Simulation summary

Formula	Space group	Case	Functional	Remark	Result	experiment
GaNiPt₄	Cmmm	ferromagnetic	DFT-PBEsol	-	a-axis lattice constant 3.902 angstrom; unit-cell edge length b 11.12 angstrom; cell length c 3.874 angstrom; density 17.96 g cm⁻³; average nearest-neighbor distance ⟨dNN⟩ 2.612 angstrom	-
arsenopyrite-type RhSb₂	-	uniaxial [100] strain of +1.2%	DFT-r2SCAN	-	a-axis lattice constant 6.737 angstrom; unit-cell edge length b 6.590 angstrom; cell length c 6.739 angstrom; density 8.613 g cm⁻³; average nearest-neighbor distance ⟨dNN⟩ 2.629 angstrom; min. Sb–1NN distance 2.604 angstrom	RhSb2 (P21/c): a = 6.616, b = 6.56, c = 6.686 Å (powder, on the paper's own axes); unstrained RhSb2 (P21/c): density 8.85 g/cm³
Sn₄C₂TeSe	P6̄m2	-	DFT-r2SCAN	-	a-axis lattice constant 3.745 angstrom; cell length c 13.39 angstrom; density 7.205 g cm⁻³; average nearest-neighbor distance ⟨dNN⟩ 2.629 angstrom	-
Ga₆InAs₃Sb₄	R3m	-	DFT-r2SCAN	-	a-axis lattice constant 4.246 angstrom; cell length c 72.98 angstrom; density 5.443 g cm⁻³; average nearest-neighbor distance ⟨dNN⟩ 2.565 angstrom	-
Sn2Pb2SeTe3	Cmmm	at 1 GPa	DFT-r2SCAN	-	a-axis lattice constant 8.953 angstrom; unit-cell edge length b 12.63 angstrom; cell length c 4.481 angstrom; density 7.301 g cm⁻³; average nearest-neighbor distance ⟨dNN⟩ 3.121 angstrom; min. Sn–1NN distance 3.105 angstrom	-
In5GaP3Sb3	P3m1	-1.2% uniaxial strain along [0001]	DFT-r2SCAN	-	a-axis lattice constant 4.364 angstrom; cell length c 21.16 angstrom; density 5.242 g cm⁻³; average nearest-neighbor distance ⟨dNN⟩ 2.575 angstrom; min. Ga–1NN distance 2.356 angstrom; maximum distance from Ga to its first-shell neighbors 2.663 angstrom	-
In4B3P7	Imm2	at 3 GPa	DFT-r2SCAN	-	a-axis lattice constant 3.619 angstrom; unit-cell edge length b 25.43 angstrom; cell length c 5.518 angstrom; density 4.634 g cm⁻³; average nearest-neighbor distance ⟨dNN⟩ 2.151 angstrom; min. P–1NN distance 1.974 angstrom	-
Ca2FeIr4Ge3	P-4m2	-	DFT-r2SCAN	-	a-axis lattice constant 4.145 angstrom; cell length c 10.35 angstrom; density 10.48 g cm⁻³; average nearest-neighbor distance ⟨dNN⟩ 2.610 angstrom	-
SnInAg	C2/m	uniaxial [001] strain of -2%	DFT-r2SCAN	-	a-axis lattice constant 7.937 angstrom; unit-cell edge length b 4.570 angstrom; cell length c 8.531 angstrom; density 7.640 g cm⁻³; average nearest-neighbor distance ⟨dNN⟩ 2.833 angstrom; min. Ag–1NN distance 2.804 angstrom	-
1T-TaS₂	P3̄m1	-	r2SCAN+D3(BJ)	-	a-axis lattice constant 3.364 angstrom; cell length c 5.922 angstrom; density 7.013 g cm⁻³; average nearest-neighbor distance ⟨dNN⟩ 2.465 angstrom; min. S–1NN distance 2.465 angstrom; maximum distance from S to its first-shell neighbors 2.465 angstrom	a = 3.369, c = 5.894 Å (1T, X-ray powder diffraction), density 7.16 g/cm³ (1s, x-ray)
IrBaGe	P4/nmm	-	DFT-r2SCAN	-	a-axis lattice constant 4.205 angstrom; cell length c 9.996 angstrom; density 7.557 g cm⁻³; average nearest-neighbor distance ⟨dNN⟩ 2.766 angstrom	-
C₃H₁₂GaN	R3m	-	HSE06+D3	-	a-axis lattice constant 9.110 angstrom; cell length c 6.630 angstrom; density 1.379 g cm⁻³; average nearest-neighbor distance ⟨dNN⟩ 1.225 angstrom; min. H–1NN distance 1.090 angstrom; maximum distance from H to its first-shell neighbors 1.566 angstrom	a = 9.297, c = 6.665 Å (150 K, diffraction)
VTiB₂	Pmc2₁	pressurized to 10 GPa	DFT-r2SCAN	-	a-axis lattice constant 2.958 angstrom; unit-cell edge length b 4.395 angstrom; cell length c 5.802 angstrom; density 5.303 g cm⁻³; average nearest-neighbor distance ⟨dNN⟩ 2.011 angstrom; min. B–1NN distance 1.770 angstrom	-
Sn₂AuNi₃Sb	Cm	-	DFT-r2SCAN	-	a-axis lattice constant 12.01 angstrom; unit-cell edge length b 4.042 angstrom; cell length c 5.261 angstrom; density 10.02 g cm⁻³; average nearest-neighbor distance ⟨dNN⟩ 2.566 angstrom; conventional unit cell angle β 108.2 °	-
AuCuLaGe₂	I4̄m2	-	DFT-r2SCAN	-	a-axis lattice constant 4.317 angstrom; cell length c 10.48 angstrom; density 9.260 g cm⁻³; average nearest-neighbor distance ⟨dNN⟩ 2.681 angstrom	-
Cd₂MgS₂Se	I4mm	-	DFT-PBEsol	-	a-axis lattice constant 3.842 angstrom; cell length c 16.29 angstrom; density 5.417 g cm⁻³; average nearest-neighbor distance ⟨dNN⟩ 2.642 angstrom	-
Co4Al3Ga	P4/mmm	at 10 GPa	DFT-PBEsol	-	a-axis lattice constant 2.785 angstrom; cell length c 11.12 angstrom; density 7.438 g cm⁻³; average nearest-neighbor distance ⟨dNN⟩ 2.409 angstrom; Ga-site bond length averaged over the 8 nearest neighbours 2.412 angstrom	-
NbCuTe2	P21/m	-	DFT-r2SCAN	-	a-axis lattice constant 6.781 angstrom; unit-cell edge length b 3.853 angstrom; cell length c 7.310 angstrom; density 7.539 g cm⁻³; average nearest-neighbor distance ⟨dNN⟩ 2.627 angstrom; conventional unit cell angle β 108.3 °	-
KTe₃	C2/m	-	DFT-PBEsol	-	a-axis lattice constant 16.12 angstrom; unit-cell edge length b 5.816 angstrom; cell length c 6.725 angstrom; density 4.459 g cm⁻³; average nearest-neighbor distance ⟨dNN⟩ 3.006 angstrom; conventional unit cell angle β 94.38 °	-
AlIn₄P₄As	R3m	-	DFT-r2SCAN	-	a-axis lattice constant 4.139 angstrom; cell length c 50.81 angstrom; density 4.527 g cm⁻³; average nearest-neighbor distance ⟨dNN⟩ 2.505 angstrom	-
MgSnPbTe₃	C2/c	C2-ordered, unlike-pair fraction 71%	DFT-HSE06	doubtful: a label or description may not fit the structure that was computed	a-axis lattice constant 7.708 angstrom; unit-cell edge length b 13.34 angstrom; cell length c 7.647 angstrom; conventional unit cell angle β 108.8 °	-
IrFeV₄Ta₂	Pm	uniaxial [010] strain of -0.5%	DFT-r2SCAN	-	a-axis lattice constant 4.854 angstrom; unit-cell edge length b 4.781 angstrom; cell length c 4.879 angstrom; density 11.93 g cm⁻³; average nearest-neighbor distance ⟨dNN⟩ 2.458 angstrom; min. Ir–1NN distance 2.677 angstrom	-
Bi₂SrS₄	Cmcm	-	DFT-r2SCAN	-	a-axis lattice constant 4.038 angstrom; unit-cell edge length b 13.34 angstrom; cell length c 13.70 angstrom; density 5.702 g cm⁻³; average nearest-neighbor distance ⟨dNN⟩ 2.791 angstrom	-
Sc₂MgGe₂	P4/mbm	-	DFT-r2SCAN	-	a-axis lattice constant 6.966 angstrom; cell length c 3.978 angstrom; density 4.463 g cm⁻³; average nearest-neighbor distance ⟨dNN⟩ 2.653 angstrom	-